Simulation summary

Q: What does PET-OMAD-S (machine-learned potential) give for CuRu2Ta [Fm-3m]?
A: The bulk modulus B_0 is 240 GPa.

Experiment gives NaNbO3 (lueshite, Pbcm) a density of 4.575 g/cm³ (X-ray density).
Task: estimate the r2SCAN result for NaNbO3 [P4mm].
Answer: density 4.364 g/cm^3, nearest-neighbor distance averaged over all atoms 2.028 Å, cell length a 3.916 Å, cell length c 4.067 Å and average nearest-neighbor distance at the 12-coordinate Na site 2.824 Å

Task: estimate the HISS+SOC result for Ag2BaGeS4 [I222] (remark: doubtful).
Answer: theoretical E_g^dir 2.627 eV

Q: What does r2SCAN give for LaSe2 [C2/m]?
A: The volume per atom is 29.8 Å³/atom.

Q: What does HSE06 give for Nb8Ag [I4/mmm] (+1% biaxial strain in the (001) plane)?
A: The theoretical VBM–CBM gap is 0.00 eV.

Q: What does PET-OMAD-S (machine-learned potential) give for Ga2SeI4 [I4/mmm]?
A: The ΔH_f is -0.25 eV atom⁻¹.

Q: What does rev-vdW-DF2 give for Mo3TeS2Se3 [Cm]?
A: The theoretical VBM–CBM gap is 0.81 eV.

Q: What does PET-OMAD-S+D3(BJ) (machine-learned potential) give for AsNa3Se4 [I-43m]?
A: The G_VRH is 12.70 GPa, the VRH-averaged elastic modulus E is 32.87 GPa, the elastic stiffness coefficient c11 is 50.12 GPa, the elastic stiffness coefficient c12 is 14.94 GPa, the elastic stiffness coefficient c44 is 10.18 GPa and the VRH Poisson's ratio is 0.295.

When CaBr2 (Pnnm) is measured, the volume is 32.74 Å³/atom (diffraction).
Task: estimate the MS-B86bl result for CaBr2 [Fm-3m].
Answer: volume per atom 31.8 Å³/atom

Task: estimate the rev-vdW-DF2 result for YZrCu2 [Fm-3m] (remark: without LO-TO splitting).
Answer: highest Γ-point phonon frequency 183 1/cm

Task: estimate the PBEsol+D3(BJ) result for As3CsMg2Zn2 [Pmmm].
Answer: volume per atom 22.7 Å³/atom

Q: What does PBEsol+U give for 2H-BaNiO3 [P6_3/mmc]?
A: The average electronic part of the relative permittivity is 6.107 and the directionally averaged long-wavelength refractive index is 2.471.

Q: What does EAM (force field) give for Mo3Ta5 [Pmm2]?
A: The lowest Γ-point phonon frequency excluding acoustic modes (imaginary reported as negative) is 86.28 1/cm.

Task: estimate the r2SCAN result for HfO8PbZr2 [I-42m] (under 2.5 GPa) (remark: without LO-TO splitting).
Answer: highest Γ-point phonon frequency 692 1/cm

Q: What does SCAN+rVV10 give for AlAs2BaO8 [P-3m1] (fixed BaAlP2O8 cell)?
A: The theoretical VBM–CBM gap is 0.00 eV.

Q: What does PET-OMat-S+D3(BJ) (machine-learned potential) give for ordered ZnSe0.5Te0.5 [I-42d]?
A: The bulk modulus B_0 is 55 GPa.